Calculations on 1T-PtS2 (P-3m1, no. 164) with PBE0 (remark: it relaxed far from the starting structure) yield a V/N of 23.3 A^3/atom. Experiment gives it a volume of 18.26 Å³/atom (diffraction).
With r2SCAN-L, we obtain for tetragonal Ru2Ge3 a V/N of 15.5 A^3/atom. Measurements on Ru2Ge3 (P-4c2) find a volume of 14.76 Å³/atom (diffraction).